Simulation summary

When trigonal GeTa2C2Sn (P3m1) is calculated with PBE, the mean atomic volume is 17.4 Å³/atom. We ran r²SCAN on rhombohedral Hf2Si3C3Sn2 (R3m) and found that its formation energy is 0.25 eV/atom. We ran r²SCAN+D3(BJ) on YAlGa2N4 (Pm) (remark: doubtful: it includes the strain energy of another functional's geometry) and found that its formation energy is -1.06 eV/atom. We ran rigid-ion Morse (force field) on ScAlO3 (Cm) (+2% biaxial strain in the (100) plane) and found that its mean atomic volume is 11.1 Å³/atom. When unstrained ScAlO3 (Pnma) is measured, the volume is 9.30 Å³/atom (293 K, diffraction). When orthorhombic copper cobalt tin sulfide (Cu2CoSnS4) (Fmm2) is calculated with PBEsol, the volumetric mass density is 4.827 g/cm3, the average nearest-neighbor distance ⟨d_NN⟩ is 2.251 Å, the unit cell dimension a is 7.526 Å, the b-axis lattice constant is 7.559 Å, the lattice parameter c is 10.47 Å and the average distance from the Co site to its 4 nearest neighbors is 2.204 Å. As measured, Cu2CoSnS4 (tetragonal, I-42m) has a density of 4.577 g/cm³ (calculated from lattice parameters, X-ray). We ran HSE06 on tetragonal lead zirconium titanium oxide (Pb2ZrTiO6) (P4mm) and found that its calculated smallest direct gap is 4.047 eV. We ran CHGNet 0.3.0 (machine-learned potential) on L12 Fe3Ga (Pm-3m) and found that its mean atomic volume is 12.0 Å³/atom. In experiments on it, the volume is 12.67 Å³/atom (diffraction). When CdZnTe2 (P-3m1) is calculated with rev-vdW-DF2, the mean atomic volume is 31.1 Å³/atom. We ran PBEsol on trigonal magnesium zinc selenide (MgZn2Se3) (P3m1) (on the lattice of MgZn2S3) and found that its average nearest-neighbor distance ⟨d_NN⟩ is 2.346 Å and its average distance from the Se site to its 4 nearest neighbors is 2.364 Å. We ran PBEsol on HFeSe2 (Pnnm) (+1.6% biaxial strain in the (001) plane) and found that its average DOS within approximately ±0.2 eV of the Fermi level is 0.497 states/eV per atom, its spin polarisation near the Fermi level is -1.07 %, its max. atomic spin moment m_s is 0.754 μB, its energy difference ΔE with respect to the unstrained lattice is 4.471 meV/atom and its mean in-plane stress (negative in compression) is 3.137 GPa. When a sheet of MoReS2Se2 is calculated with rSCAN (remark: doubtful), the work function is 4.89 eV. We ran PBE on alpha-NaS (P-62m) (-2% biaxial strain in the (0001) plane) and found that its direction-averaged hole mass m_h (harmonic mean) is 1.043 mₑ, its energy difference ΔE with respect to the unstrained lattice is 4.521 meV/atom and its mean in-plane stress (negative in compression) is -1.403 GPa. We ran r²SCAN+SOC on GaAlP2 (P3m1) and found that its formation energy is -0.63 eV/atom. When C14 ZrCr2 (P63/mmc) is calculated with PBEsol, the average DOS within approximately ±0.4 eV of the Fermi level is 0.924 states/eV per atom. When rhombohedral Pt-Ni compound PtNi3 (R-3m) (spins alternating (11-20) planes) is calculated with PBEsol (remark: doubtful), the average DOS within approximately ±0.4 eV of the Fermi level is 1.967 states/eV per atom. We ran PBE on tetragonal chromium tin oxide (Cr3SnO) (P-4m2) and found that its net magnetization is 0.00 μB/atom.